With DFT-LDA, we obtain for Mg₃S₈Zn₅ (Pm, No. 6) (-1% biaxial strain in the (100) plane) a reciprocal of the direction-averaged inverse hole effective mass of 0.487 m_0, an E_strain of 1.620 meV atom⁻¹ and an average of the two in-plane principal stresses (tension taken as positive) of -1.210 GPa.

With DFT (PBEsol), we obtain for HfN₃NbTi (Imm2, No. 44) a DOS within ~0.2 eV of E_F of 0.352 states/eV per atom.

With HSE06@PBE, we obtain for CdS₂Zn (P3m1, No. 156) (P3m1 order with 50% unlike pairs) a calculated electronic band gap of 2.4 eV.

Calculations on LuO₇ScSi₂ (C2/c, No. 15) (C2 order with 33% unlike pairs) with SevenNet-0 (machine-learned potential) (remark: doubtful: a label or description may not fit the structure that was computed) yield an energy relative to the C2 ordering with 100% unlike pairs of 5.366 meV atom⁻¹.

Calculations on NbOCl3 (P-421m) with rev-vdW-DF2 (remark: doubtful: the differences between the cells may be largely numerical noise or rounding) yield a conduction-band effective mass of 7.07 m_0.

With r2SCAN meta-GGA, we obtain for silver indium selenide (I4̄2d, No. 122) (on the lattice of AgGaSe2) an avg. NN distance r_NN of 2.529 Å and a mean In-site bond distance (CN = 4) of 2.526 Å.

With DFT (PBE), we obtain for MnFe2Pd (P-6m2) (remark: doubtful) an atomic volume of 12 Å³/atom.

With DFT (PBE), we obtain for ClO₄Rb (F4̄3m, No. 216) (on the lattice of CsO4Cl) (remark: without LO-TO splitting) a top zone-centre optical mode of 1008 cm-1.

With DFT (PBEsol), we obtain for AgCZr₂ (P6₃/mmc, No. 194) (-1% biaxial strain in the (0001) plane) an atomic volume of 17 Å³/atom.

With DFT (PBEsol), we obtain for Mo₃W (P4/mmm, No. 123) a lattice parameter along the a axis of 4.436 Å, a c lattice constant of 3.134 Å, a calculated density of 12.70 g/cm^3 and an avg. NN distance r_NN of 2.716 Å.

With DFT (PBE), we obtain for Ba₇CaO₂₄Sn₈ (Pm3̄m, No. 221) a calculated density of 6.699 g/cm^3, an avg. NN distance r_NN of 2.252 Å, a lattice parameter along the a axis of 8.334 Å and a mean Sn-site bond distance (CN = 6) of 2.084 Å.

Calculations on Fe₄Ni (Fmmm, No. 69) with DFT (PBEsol) yield a lattice parameter along the a axis of 2.830 Å, a cell length b of 3.909 Å, a c lattice constant of 19.58 Å, a calculated density of 8.649 g/cm^3, an avg. NN distance r_NN of 2.410 Å and a shortest Fe nearest-neighbour distance of 2.407 Å.

With HSE06@PBE, we obtain for GaInMgO₄ (Imma, No. 74) a calculated electronic band gap of 3.8 eV.

Calculations on Al₂As₅In₃ (R3m, No. 160) with r2SCAN meta-GGA yield an enthalpy of formation of -0.5 eV atom⁻¹.

Calculations on Mn3Sn (P63/mmc) (no spin) with DFT (PBE) yield a DOS within ~0.2 eV of E_F of 2.619 states/eV per atom and an E − E_FM (FM-initialized reference) of 275.5 meV per Mn atom.

Calculations on GaN₃ScY (Cm, No. 8) with DFT-LDA yield a conduction-band effective mass of 0.33 m_0.

With DFT (PBE), we obtain for rock-salt magnesium sulfide a G_H of 52.25 GPa, a Hill-averaged Young's modulus of 127.2 GPa, a second-order elastic constant C11 of 140.7 GPa, a second-order elastic constant C12 of 41.88 GPa and a second-order elastic constant C44 of 54.23 GPa.

With DFT (PBE), we obtain for WC-type NbN (P-6m2) (remark: without LO-TO splitting) a top zone-centre optical mode of 520 cm-1.

Calculations on SSeTi₂ (Imm2, No. 44) with LAK (remark: doubtful: it includes the strain energy of another functional's geometry) yield an enthalpy of formation of -1.3 eV atom⁻¹.

With r²SCAN+rVV10, we obtain for Ge₂O₆Sn (C222, No. 21) a calculated electronic band gap of 3.3 eV.

Calculations on MoReS₄ (P6̄m2, No. 187) with r²SCAN+rVV10 yield a DOS within ~0.2 eV of E_F of 0.598 states/eV per atom.

Calculations on hexagonal molybdenum disilicide with HSEsol yield a calculated smallest valence-to-conduction band gap at the same k-point of 1.090 eV.

When unstrained SrTiO3 (Pm-3m) is measured, the volume is 11.85 Å³/atom (diffraction). With r²SCAN+rVV10, we obtain for cubic strontium titanate (-2% uniaxial strain along [110]) an atomic volume of 12 Å³/atom.

With AM05, we obtain for AlCNb₂ MAX phase (P6₃/mmc, No. 194) (on the lattice of Nb2GaC) a DOS within ~0.2 eV of E_F of 0.395 states/eV per atom.